{"compound": "As₂Cu₂GdK", "space_group": "P3̄m1", "method": "r2SCAN", "atomic volume [Å^3/atom]": 22}
{"compound": "cubic zirconium oxysulfide", "method": "PBE", "atomic volume [Å^3/atom]": 16, "expt.": "volume = 15.40 Å³/atom (diffraction)"}
{"compound": "INa₂NiO₆", "space_group": "C2", "method": "r2SCAN+U", "atomic volume [Å^3/atom]": 12}
{"compound": "NiAs-type magnesium sulphide", "space_group": "P6₃/mmc", "method": "r2SCAN", "atomic volume [Å^3/atom]": 18, "expt.": "MgS (Fm-3m): volume = 17.61 Å³/atom (diffraction)"}
{"compound": "As₂NiRe", "space_group": "P2₁/m", "system": "treated as non-magnetic", "method": "r2SCAN", "atomic volume [Å^3/atom]": 15}
{"compound": "CsMo₂NdO₈", "space_group": "Pccm", "method": "r2SCAN+rVV10", "atomic volume [Å^3/atom]": 16}
{"compound": "AsCsMn", "space_group": "P4/nmm", "method": "r2SCAN", "atomic volume [Å^3/atom]": 29}
{"compound": "I₄MnPb", "space_group": "R3̄m", "method": "r2SCAN+rVV10", "atomic volume [Å^3/atom]": 38}
{"compound": "BiF₅MnSr₃", "space_group": "P4/nmm", "method": "r2SCAN", "atomic volume [Å^3/atom]": 19}
{"compound": "NiCr2O6", "space_group": "P42/mnm", "method": "r2SCAN+U", "atomic volume [Å^3/atom]": 9}
{"compound": "AsTa₂", "space_group": "P6₃/mmc", "method": "r2SCAN+rVV10", "atomic volume [Å^3/atom]": 18}
{"compound": "Co₂NiPt", "space_group": "I4̄", "method": "r2SCAN", "atomic volume [Å^3/atom]": 12}
{"compound": "Rb2CrCl4", "space_group": "Cmce", "method": "PBE", "atomic volume [Å^3/atom]": 30, "expt.": "Rb2CrCl4 (I4/mmm): volume = 29.78 Å³/atom (diffraction)"}
{"compound": "CdI2-type cobalt dioxide", "method": "r2SCAN+U+rVV10", "atomic volume [Å^3/atom]": 10, "expt.": "CoO2 (Cm): volume = 10.12 Å³/atom (diffraction)"}
{"compound": "CoHf₂", "space_group": "Fddd", "system": "treated as non-magnetic", "method": "PBE", "atomic volume [Å^3/atom]": 18}
{"compound": "AlCo₄Fe₂Si", "space_group": "P4/mmm", "method": "PBE", "atomic volume [Å^3/atom]": 11}
{"compound": "FHoSe", "space_group": "P4/nmm", "method": "r2SCAN", "atomic volume [Å^3/atom]": 17}
{"compound": "Mn₂Na₄OP₂", "space_group": "I4mm", "method": "r2SCAN", "atomic volume [Å^3/atom]": 18}
{"compound": "Sm2Mg3Os", "space_group": "P4/mmm", "method": "r2SCAN", "atomic volume [Å^3/atom]": 25}
{"compound": "Be₂N₂Zn", "space_group": "R3̄m", "method": "HSE06", "atomic volume [Å^3/atom]": 9}
{"compound": "Co₃SiZr₂", "space_group": "P6₃/mmc", "method": "r2SCAN", "atomic volume [Å^3/atom]": 14}